Simulation summary

compound	symmetry	system	observed	functional	remark	highest optical phonon frequency at Γ [1/cm]
Tl$_{3}$Sr$_{2}$BaS$_{3}$Cl$_{3}$	Cm, monoclinic	under biaxial strain of -1% in the (001) plane	-	r2SCAN	without LO-TO splitting	226
ZnHg$_{2}$Cd$_{2}$Te$_{5}$	Cm, monoclinic	-	-	PBEsol	without LO-TO splitting	174
Y2ZnPt3	R-3m	on the lattice of Y2ZnNi3	-	PET-OMat-S (machine-learned potential)	without LO-TO splitting	322
Rh$_{2}$BaSb$_{2}$	I4/mmm, tetragonal	-	-	HISS	without LO-TO splitting	236
Mg2NbPd3	P4/mmm	-	-	HSE06	without LO-TO splitting	294
Ba4Mg2CuAuSn4	Imm2	-	-	PET-OMat-S (machine-learned potential)	without LO-TO splitting	262
Cd$_{3}$HgS$_{3}$Se	R3m, rhombohedral	using the HgZn$_{3}$S$_{3}$Se cell parameters	-	PET-OMAD-S (machine-learned potential)	without LO-TO splitting	376
SnAlCo$_{2}$Fe$_{8}$	I4/mmm, tetragonal	-	-	r2SCAN	without LO-TO splitting	322
ZnCdMgO$_{3}$	P3m1, trigonal	under biaxial strain of -0.5% in the (0001) plane	-	PBEsol	without LO-TO splitting	595
MgBaPH	P6$_{3}$mc, hexagonal	under biaxial strain of -3% in the (0001) plane	-	PET-OMAD-S+D3(BJ) (machine-learned potential)	without LO-TO splitting	1192
AcRbS$_{2}$	P6$_{3}$/mmc, hexagonal	-	-	PBEsol	without LO-TO splitting	246
Pd$_{2}$ZrSr	P4/mmm, tetragonal	-	-	r2SCAN	without LO-TO splitting	178
GaIr$_{3}$Sc$_{2}$	R$\bar{3}$m, rhombohedral	-	-	PBEsol	without LO-TO splitting	332
shandite-type In$_{2}$Ni$_{3}$Se$_{2}$	-	at 8 GPa	-	PBEsol	without LO-TO splitting	365
AlBiCu$_{2}$OSe$_{3}$	P1, triclinic	-	-	PBEsol	doubtful: it relaxed to a cell whose proportions differ from the given one's by over 8%; without LO-TO splitting	726
L12 Pd$_{3}$V	-	uniaxial [111] strain of +2.25%, laterally clamped	-	PBEsol	not the ground state; without LO-TO splitting	222
GeSi$_{8}$C	R3m, rhombohedral	at 4 GPa	-	MACE-MPA-0 (machine-learned potential)	without LO-TO splitting	653
Ba$_{5}$Sb$_{2}$OTe	P4/mmm, tetragonal	-	-	PBEsol	without LO-TO splitting	226
PtTe$_{5}$	Cmmm, orthorhombic	at 3 GPa	-	r2SCAN+rVV10	without LO-TO splitting	166
ZrCu2Ge2	I4/mmm	-	-	PBEsol	without LO-TO splitting	310
ilmenite CdSnO3	R-3	+1.5% uniaxial strain along [11-20]	-	PBEsol	without LO-TO splitting	592
ZrHf$_{3}$N	Pm$\bar{3}$m, cubic	-	-	PBEsol	without LO-TO splitting	494
Pt$_{2}$RhSc	P4/mmm, tetragonal	uniaxial [100] strain of +2%	-	PET-OMat-S (machine-learned potential)	without LO-TO splitting	231
AgPdY$_{2}$	Amm2, orthorhombic	-	-	r2SCAN	without LO-TO splitting	172
RuIrAu2	I-4m2	-	-	HSE06	without LO-TO splitting	197
orthorhombic perovskite YLaO$_{3}$	-	-	-	r2SCAN	without LO-TO splitting	608
RuIn3	P42/mnm	-1% biaxial strain in the (110) plane	-	PBEsol	without LO-TO splitting	260
Cd$_{4}$Sr	I4/mmm, tetragonal	-	-	HSE06	without LO-TO splitting	143
HfZrGe2O8	I-4m2	-0.8% biaxial strain in the (100) plane	-	r2SCAN	without LO-TO splitting	931
PtSrBaGe	R3m, rhombohedral	-	-	MACE-MPA-0 (machine-learned potential)	without LO-TO splitting	149
chalcopyrite GaAgS$_{2}$	-	uniaxial [001] strain of +1.5%, laterally clamped	unstrained GaAgS2 (I-42d): highest zone-centre phonon = 368.3 cm⁻¹ (E(TO) mode)	r2SCAN	without LO-TO splitting	351
Ag2ZnSiTe4	I-42m	-	-	r2SCAN	without LO-TO splitting	343